First-principles data

DFT (LDA) gives 10H-zinc monosulfide a calculated minimum direct energy gap of 2.052 eV. As measured, ZnS (sphalerite, F-43m) has a band gap of 3.6 eV (at Γ). DFT (LDA) predicts that TaSnPtS6 (P3m1) (P = 3 GPa) has a DOS near E_F (about ±0.2 eV) of 0.230 states/eV per atom. MACE-MPA-0+D3(BJ) (machine-learned potential) gives bismuth oxyselenide (Bi2O2Se) (I4/mmm) ([001] axis strained uniaxially by +1.5%) a volume per atom of 19 Å³ per atom. In the lab, unstrained Bi2O2Se (I4/mmm) shows a volume of 18.49 Å³/atom (diffraction). PW91 gives ordered Ge0.5Si0.5O2 (Cmmm) a calculated band gap of 2.6 eV. DFT-HSE06 predicts that a sheet of InGaTe2 has an electron affinity χ of 3.9 eV. PBE+D3(BJ) predicts that ordered WS1.5Se0.5 (P-6m2) (P-6m2 ordered phase, 20% dissimilar pairs) has a volume per atom of 18 Å³ per atom. PET-OMat-S (machine-learned potential) gives CsLuCuO3 (Imm2) a lowest ω_opt(Γ) (< 0 if imaginary) of -240.8 cm-1. BLYP predicts that SnSi2O6 (C222) has a volume per atom of 17 Å³ per atom. DFT-r2SCAN predicts that Y2ScTiO6 (I4/m) has a density of states at the Fermi energy of 0.413 states/eV per atom, an electron spin polarization in an energy window around E_F of 86.41 % and a largest local magnetic moment (spin contribution) of 0.468 μB. DFT (LDA) predicts that ordered W0.25Mo0.75Te2 (Pm) ((001) in-plane biaxial strain of +2%, no out-of-plane cell relaxation) has a calculated band gap of 0.0 eV. DFT-PBEsol predicts that Cs2TlNiF6 (Fm-3m) (P = 15 GPa) has a DOS near E_F (about ±0.2 eV) of 0.125 states/eV per atom, an electron spin polarization in an energy window around E_F of 88.12 % and a largest local magnetic moment (spin contribution) of 1.107 μB. DFT-PBEsol gives FeCoPt (Imm2) a DOS near E_F (about ±0.2 eV) of 1.112 states/eV per atom, a Fermi-surface average of v_F of 2.738 10⁵ m/s, an electron spin polarization in an energy window around E_F of -63.71 %, a largest local magnetic moment (spin contribution) of 2.719 μB, a directionally averaged bare plasma frequency of 5.651 eV and a ρ_0λ averaged over transport directions of 7.293 10⁻¹⁶ Ω m². PET-OMAD-S (machine-learned potential) predicts that rock salt tantalum(IV) carbide (Fm-3m) ([111] axis strained uniaxially by +1.5%) has a volume per atom of 11 Å³ per atom. Experimentally, unstrained TaC (Fm-3m) has a volume of 11.04 Å³/atom (diffraction). MACE-MPA-0 (machine-learned potential) predicts that ordered Hg0.5Zn0.5Te (P3m1) has a volume per atom of 33 Å³ per atom. SevenNet-0+D3(BJ) (machine-learned potential) predicts that ordered In2S1.5Se1.5 (P2/m) ((001) in-plane biaxial strain of +1.5%) has an E_strained − E_unstrained of 3.309 meV per atom and an average of the two in-plane principal stresses (tension taken as positive) of 1.454 GPa. DFT-PBE predicts that titanium orthosilicate (TiSiO4) (Pnc2) ((001) in-plane biaxial strain of -3%) has an electron effective mass of 1.98 m_e.